crystal & space group & method & formation enthalpy [eV atom⁻¹] & expt. \\
\hline
Mg$_{2}$Pt & I4/mcm & r2SCAN & -0.7 & formation enthalpy -195.6 kJ/mol, or -0.6758 eV/atom (powder, 298 K, solution calorimetry in tin) \\
ZrNiAl-type YPdAl & - & WC & -0.9 & - \\